First-principles data

Crystal, Symmetry, System, Theory, Remark, Result, lab value
MgGeO₃, Pmma, -, r2SCAN+D3(BJ), -, formation energy from the elements -2.35 eV atom⁻¹, MgGeO3 (phase not stated): formation enthalpy = -1208.3 kJ/mol (298 K)
BiSI, C2/m, -, r2SCAN+D3(BJ), -, frequency of the lowest Γ-point optical mode (negative values denote imaginary frequencies) 41.72 cm^-1, -
ordered AgFeTe₀.₅S₁.₅, C2, -, DFT (LDA), not the ground state; doubtful, average volume per atom 18.3 Å^3/atom, -
SrCaNi2Ag2Si4, C222, -, MACE-MPA-0 (machine-learned potential), -, formation energy from the elements -0.35 eV atom⁻¹, -
KFeO₃, R3, -, DFT-PBEsol, -, formation energy from the elements -1.38 eV atom⁻¹, -
NbVInC, P3̄m1, -, DFT-PBEsol, -, average volume per atom 14.3 Å^3/atom, -
Ba₂TlSbO₆, I4/m, 12 GPa, hybrid DFT (HSE06), -, frequency of the lowest Γ-point optical mode (negative values denote imaginary frequencies) 60.26 cm^-1, -
W₈NbMo, P1̄, -3% biaxial strain parallel to (001), HSE12s+SOC, -, computed E_gap 0.00 eV, -
ZrSHCl, R3m, -, r2SCAN+D3(BJ), -, formation energy from the elements -1.61 eV atom⁻¹, -
Cu₂CdSiSe₃Te, Cm, -, PET-OMat-S (machine-learned potential), without LO-TO splitting, maximum zone-center phonon frequency (no LO-TO splitting) 376 cm^-1, -
MgGa₂Se₃Te, P1, +1.5% [010] uniaxial strain, SevenNet-0+D3(BJ) (machine-learned potential), -, average volume per atom 26.1 Å^3/atom, -
KLaSe₂, R3̄m, with the lattice vectors of RbLaSe₂, WC, -, me* 0.68 mₑ, -
CsTcF₆, Fm3̄m, -, DFT (r2SCAN), doubtful, Cs-site bond length averaged over the 6 nearest neighbours 3.006 angstrom, -
IrWO5, Amm2, -, DFT-PBEsol, without LO-TO splitting, maximum zone-center phonon frequency (no LO-TO splitting) 943 cm^-1, -
BaMg2S3, P-3m1, -, DFT-PBEsol, -, c13 41.79 GPa; c33 122.8 GPa; c44 40.56 GPa; νH 0.273; polycrystalline P-wave velocity 5.461 km/s; shear sound speed (polycrystalline) 3.052 km/s, -
MgYCu₂, Fm3̄m, -, DFT (r2SCAN), -, density of states N(E) averaged over approximately EF ± 0.2 eV 0.747 states/eV per atom; average Fermi velocity 4.879 10⁵ m/s, -
SrNiCuGa, R3m, -, DFT (r2SCAN), -, lattice parameter along the a axis 4.193 angstrom; unit-cell edge length c 15.76 angstrom; volumetric mass density 5.804 g/cc; nearest-neighbor distance averaged over all atoms 2.564 angstrom, -
ScNbO4, C2/m, -, DFT (r2SCAN), -, frequency of the lowest Γ-point optical mode (negative values denote imaginary frequencies) 83.68 cm^-1, -
V₅NbC₂N₄, Amm2, -, DFT (r2SCAN), -, λ 0.427; mean free path of electrons at room temperature 5.346 nm, -
LiSrBi, P6₃/mmc, -, SOGGA11, -, frequency of the lowest Γ-point optical mode (negative values denote imaginary frequencies) -428.9 cm^-1; lowest photon energy hν with α ≥ 10 μm⁻¹ 1.975 eV; optical reflectivity at a wavelength of 589 nm 49.90 %; index of refraction at 589 nm 5.467; 589 nm extinction coefficient 1.351; index of refraction at 193 nm 0.903, -
TiNbMoIr, F4̄3m, -, hybrid DFT (HSE06), -, c44 95.34 GPa; νH 0.292; polycrystalline P-wave velocity 5.986 km/s; shear sound speed (polycrystalline) 3.245 km/s; Debye temperature from elastic constants 432.2 K, -
BaSe2O6, R3, -, optB86b-vdW, -, me* 1.55 mₑ, -
GeSe₂O₆, P2₁/c, +0.5% biaxial strain parallel to (100), DFT-PBEsol, -, "frequency of the lowest Γ-point optical mode (negative values denote imaginary frequencies) 75.59 cm^-1; relative permittivity εr (electronic contribution, averaged over directions) 3.646; n_avg (long-wavelength limit, mean over directions) 1.909", -
rhombohedral Al₄C₃, -, +2% biaxial strain parallel to (101̄0), DFT (r2SCAN), -, average volume per atom 11.8 Å^3/atom, unstrained Al4C3 (R-3m): volume = 11.42 Å³/atom (diffraction)
Hg₂MgTe₃, Imm2, -, DFT (r2SCAN), -, hole effective mass mh* harmonically averaged over directions 0.161 mₑ, -
Rb₂SiH₆, Fm3̄m, -, DFT (r2SCAN), -, formation energy from the elements -0.26 eV atom⁻¹, -
Cs₂CaH₂F₂, I4/mmm, -, DFT (r2SCAN), -, lattice parameter along the a axis 4.535 angstrom; unit-cell edge length c 15.39 angstrom; volumetric mass density 3.629 g/cc; nearest-neighbor distance averaged over all atoms 2.533 angstrom; d_min(Ca–first shell) 2.268 angstrom; longest Ca–X distance (X = first-shell neighbor) 2.302 angstrom, -
GaAl2P3, I-4m2, +1% biaxial strain in the (001) plane, DFT (r2SCAN), -, lattice parameter along the a axis 3.905 angstrom; unit-cell edge length c 16.23 angstrom; volumetric mass density 2.908 g/cc; nearest-neighbor distance averaged over all atoms 2.374 angstrom; d_min(Ga–first shell) 2.376 angstrom; longest Ga–X distance (X = first-shell neighbor) 2.376 angstrom, -
HfPdGa, P6̄m2, -, PET-OMat-S (machine-learned potential), -, c44 41.73 GPa; νH 0.339; polycrystalline P-wave velocity 4.026 km/s; shear sound speed (polycrystalline) 1.989 km/s; Debye temperature from elastic constants 257.4 K, -
InGa₂N₃, I4̄m2, "uniaxial ε_[001] = +3%, ε⊥ = 0", hybrid DFT (HSE06), -, computed direct band gap 1.595 eV, -
Ga₂Al₂N₃As, P3m1, -, DFT (r2SCAN), -, density of states N(E) averaged over approximately EF ± 0.2 eV 0.124 states/eV per atom, -
ZrMg₂Ga, I4/mmm, with the lattice vectors of ZrIn₂Ga, PET-OMAD-S (machine-learned potential), without LO-TO splitting, maximum zone-center phonon frequency (no LO-TO splitting) 292 cm^-1, -